- tetragonal USi₂ in I4₁/amd, no. 141: optB86b-vdW formation enthalpy -0.31 eV per atom [measured: formation enthalpy = -131 kJ/mol (direct-reaction calorimetry)]
- orthorhombic SrB₄O₇ in Pmn2₁, no. 31: HSEsol formation enthalpy -2.83 eV per atom [measured: formation enthalpy = -3332.6 kJ/mol, or -2.8783 eV/atom (orthorhombic, 298 K)]
- 1T-SnSe2 in P-3m1: PET-MAD (a learned potential that was trained on r2SCAN), at its own relaxed structure and not DFT's formation enthalpy -0.41 eV per atom [measured: formation enthalpy = -124.7 kJ/mol, or -0.4308 eV/atom (298 K)]
- monoclinic AlBr₃ in P2₁/c, no. 14: vdW-DF2 a-axis lattice constant 7.783 Å, b lattice parameter 7.052 Å, lattice parameter c 10.361 Å, lattice angle β 97.03 deg
- W10O29 in P2/m: PBE0 V/N 13.7 Å³ per atom [measured: volume = 13.67 Å³/atom (diffraction)]
- CdCr₂Se₄ spinel: rVV10 elastic constant C33 87.7 GPa, elastic constant C44 31.9 GPa, elastic constant C66 31.9 GPa
- Pt: rVV10 longitudinal sound speed cl 3.80 km/s, speed of sound (shear) 1.51 km/s, Debye temperature 201 K [measured: longitudinal speed of sound = 3.96 km/s (298 K), transverse speed of sound = 1730 m/s (293 K), Debye temperature = 240 K (fcc)]
- monoclinic Tl₂Hg₃Te₄ in C2/c, no. 15: SCAN V/N 33.2 Å³ per atom [measured: volume = 31.42 Å³/atom (293 K, diffraction)]
- FeB-type YPt in Pnma, no. 62: vdW-DF3-opt2 a-axis lattice constant 6.993 Å, b lattice parameter 4.495 Å, lattice parameter c 5.544 Å
- marcasite-type OsP₂, on the r2SCAN structure: DD-r2SCANH with spin-orbit coupling theoretical minimum vertical gap between the valence and conduction bands 1.36 eV
- L21 Co₂TiSn: DFT (PBEsol) formation enthalpy -0.41 eV per atom [measured: formation enthalpy = -154 kJ/mol (powder, 298 K, high-temperature direct synthesis calorimetry)]
- hexagonal La₅Ge₃ in P6₃/mcm, no. 193: optB86b-vdW net magnetic moment μ 0.00 μB per atom
- MnB4 in P21/c: revTPSS formation enthalpy -0.32 eV per atom
- chalcopyrite MnGeAs₂: HSE06 hybrid DFT V/N 24.0 Å³ per atom
- orthorhombic CsB₃O₅ in P2₁2₁2₁, no. 19: optB86b-vdW V/N 13.4 Å³ per atom [measured: volume = 13.49 Å³/atom (diffraction)]
- chalcopyrite LiInTe₂: MS2 formation enthalpy -0.64 eV per atom
- tetragonal HfAu in P4/nmm, no. 129: HSEsol V/N 18.9 Å³ per atom
- spinel FeV₂O₄: BLYP elastic constant C33 212 GPa, elastic constant C44 54.2 GPa, elastic constant C66 54.2 GPa
- cubic MnGa₄ in Im3̄m, no. 229: BEEF-vdW formation enthalpy -0.15 eV per atom
- tetragonal BaMn₂As₂ in I4/mmm, no. 139: PBE+U V/N 25.1 Å³ per atom
- FeSi-type PdGa: OFR2 V/N 14.6 Å³ per atom [measured: volume = 14.68 Å³/atom (295 K, diffraction)]
- cubic EuRu₄Sb₁₂ in Im3̄, no. 204: revPBE longitudinal sound speed cl 4.28 km/s, speed of sound (shear) 2.34 km/s, Debye temperature 264 K [measured: Debye temperature = 262 K (filled skutterudite, single crystal, calorimetric, fitted together with an Einstein mode)]
- orthorhombic CaCl₂ in Pnnm, no. 58: LAK V/N 27.8 Å³ per atom [measured: volume = 28.09 Å³/atom (diffraction)]
- alpha-CsCl in Pm3̄m, no. 221: PET-MAD, harmonic, on a structure that the potential relaxed and DFT didn't (remark: without LO-TO splitting) highest-frequency Γ mode without LO–TO splitting 95 cm^-1 [measured: CsCl (Pm-3m): highest zone-centre phonon = 101 cm⁻¹ (film, far-infrared transmission)]